DFT results

Crystal & Symmetry & System & Method & Remark & Result & observed \\
\hline
NiFe & Pm-3m & - & PET-OMat-S (machine-learned potential) & - & total energy with respect to the P4/mmm structure 143.9 meV per atom & - \\
MgCo3Zn4O8 & P3m1 & - & PBE+U & - & max. atomic spin moment ms 2.670 μB & - \\
NbCr3O8 & Pm & - & PET-OMat-S (machine-learned potential) & without LO-TO splitting & top zone-centre optical mode 741 cm^-1 & - \\
Rb₂AuCuO₂ & C2/m & - & PBE+U+D4 & - & θD from the mean sound velocity 137.8 K & - \\
CdZn₃Se₄ & P3m1 & - & HSE06@PBE & - & computed min. direct gap 1.657 eV & CdZn3Se4 (alloy, F-43m): band gap = 2.46 eV (film, 15 K, photoluminescence) \\
W₃MoO₁₂ & Cm & - & r2SCAN & doubtful & electron effective mass m* 0.42 m₀ & - \\
SiGe₃C₄ & P-43m & +3% biaxial strain in (111), no Poisson relaxation & GLLB-SC & - & computed min. direct gap 2.637 eV & - \\
InGa₅N₆ & Cm & - & r2SCAN & - & computed min. direct gap 1.636 eV & - \\